Simulation summary

formula & space group & case & theory & remark & result & observed \\
\hline
LaIrNi & P$\bar{6}$m2 & - & GAM & without LO-TO splitting & highest optical phonon frequency at Γ 232 1/cm & - \\
IrSF & P3m1 & at 6 GPa & optPBE-vdW & - & lowest zone-center optical phonon frequency (negative if imaginary) 244.0 1/cm & - \\
Tl$_2$PbCl$_6$ & P$\bar{3}$m1 & - & HISS+SOC & - & average volume per atom 31.7 Å3/atom & - \\
pyrochlore Lu$_2$Ge$_2$O$_7$ & Fd$\bar{3}$m & - & GGA-PBEsol & - & computed E$_g$ 3.29 eV & - \\
MoSiGe & P3$_2$12 & - & AM05 & - & highest Γ-point phonon frequency of the simulation cell 360.1 1/cm & - \\
Sc2O2ClI & P4mm & - & r²SCAN & - & harmonic mean of the directional hole effective masses 0.576 mₑ & - \\
Cd6BeS7 & R3m & - & PET-MAD-S 1.6 (machine-learned potential) & - & formation enthalpy -0.82 eV atom⁻¹ & - \\
HfMoCN & P31m & - & r²SCAN & - & DOS within ~0.4 eV of E$_F$ 0.413 states/eV per atom & - \\
HfTiSi & P4/nmm & - & TM & - & DOS within ~0.2 eV of E$_F$ 0.819 states/eV per atom & - \\
Mg$_2$HgZnTe$_4$ & Pmm2 & +0.8% biaxial strain in the (100) plane & GGA-PBEsol & doubtful & relative permittivity ε$_r$ (electronic contribution, averaged over directions) 8.207; zero-frequency electronic refractive index (directional average) 2.865 & - \\
Ti$_6$PdPb & Pm$\bar{3}$ & - & r²SCAN & without LO-TO splitting & highest optical phonon frequency at Γ 329 1/cm & - \\
CaSiTeO$_6$ & P$\bar{6}$c2 & +4.5% uniaxial strain along [0001] & revM06 & - & computed lowest direct bandgap 7.669 eV & - \\
Sb$_2$S$_2$Te & R$\bar{3}$m & -0.75% biaxial strain in the (0001) plane & r2SCAN+D4 & - & average volume per atom 26.8 Å3/atom & - \\
La$_2$Pt$_3$Si & Pmm2 & - & r²SCAN & without LO-TO splitting & highest optical phonon frequency at Γ 356 1/cm & - \\
ordered Ga$_{0.75}$Al$_{0.25}$As & Amm2 & - & HSE & - & mass per unit volume 4.848 g/cm3; average nearest-neighbor distance 2.459 angstrom; unit-cell edge length a 4.022 angstrom; b-axis length 8.038 angstrom; length of lattice vector c 11.36 angstrom; mean separation ⟨d⟩ between gallium and its 4 closest neighbors 2.462 angstrom & - \\
AlAsO$_4$ & F$\bar{4}$3m & - & GGA-PBEsol & - & conduction-band effective mass 0.51 mₑ & - \\
KAlO$_3$ & P4mm & - & SevenNet-0 (machine-learned potential) & doubtful: the cell is unstable against strain in DFT & Hill shear modulus 13.96 GPa; modulus of elasticity (Hill average) 38.67 GPa; C$_{11}$ 113.6 GPa; C$_{12}$ 80.88 GPa; C$_{13}$ 29.71 GPa; C$_{33}$ 57.86 GPa & - \\
MnCoNi$_4$ & Pmm2 & - & r²SCAN & doubtful: two programs disagree under PBEsol & net magnetic moment μ 1.40 μB per atom & - \\
La$_3$ZnGa$_2$ & P4/mmm & - & HSE & without LO-TO splitting & highest optical phonon frequency at Γ 129 1/cm & - \\
ordered GaTe$_{0.5}$Se$_{0.5}$ & R3m & -1.5% biaxial strain in the (0001) plane & LDA & - & computed E$_g$ 0.37 eV & GaTe0.5Se0.5 (alloy, monoclinic, C2/m): band gap 1.8 eV (nanostructure, photoluminescence) \\
Ti$_2$PtNiGe$_2$ & R3m & - & TASK & - & conduction-band effective mass 2.79 mₑ & - \\
Ca$_2$HFCl$_2$ & P$\bar{4}$m2 & - & optPBE-vdW & - & C$_{13}$ 39.17 GPa; C$_{33}$ 52.19 GPa; C$_{44}$ 32.65 GPa; Poisson's ratio (Voigt–Reuss–Hill average) 0.272; isotropic aggregate V$_P$ 5.561 km s⁻¹; v$_t$ (polycrystal) 3.110 km s⁻¹ & - \\
Mo$_3$Ir & Pm$\bar{3}$n & at 2.5 GPa & HSEsol & - & computed E$_g$ 0.00 eV & Mo3Ir (Pm-3n) at ambient pressure: band gap 0 eV (a metal, no gap) \\
BaSr2Sb2 & P-3m1 & - & revPBE0 & - & computed lowest direct bandgap 2.764 eV & - \\
Fe3Pt3Sb2As & P-6 & - & r²SCAN & - & net magnetic moment μ 0.95 μB per atom & - \\
TiMoN & Pmn2$_1$ & - & PET-OMAD-S (machine-learned potential) & without LO-TO splitting & highest optical phonon frequency at Γ 601 1/cm & - \\
LaTaSe$_4$ & Cmc2$_1$ & - & GGA-PBEsol & - & computed E$_g$ 0.00 eV & - \\
BaMnAs & P4/nmm & - & r2SCAN+D3(BJ) & doubtful: it relaxed to a cell whose proportions differ from the given one's by over 8% & formation enthalpy -0.82 eV atom⁻¹ & - \\
Sr$_2$Zn$_3$CdGe$_2$Si$_2$ & C2 & - & r²SCAN & - & formation enthalpy -0.35 eV atom⁻¹ & - \\
Cd$_3$Zn$_2$S$_4$Se & R3m & - & mBJ & - & computed lowest direct bandgap 2.186 eV & - \\
NbZrCGe & P-6m2 & - & GGA-PBEsol & - & C$_{33}$ 262.8 GPa; C$_{44}$ 141.5 GPa; Poisson's ratio (Voigt–Reuss–Hill average) 0.327; isotropic aggregate V$_P$ 6.107 km s⁻¹; v$_t$ (polycrystal) 3.099 km s⁻¹; Θ$_D$ (elastic) 419.4 K & - \\
Pb$_4$SnS$_3$Te$_2$ & Imm2 & - & LDA & - & computed E$_g$ 0.00 eV & - \\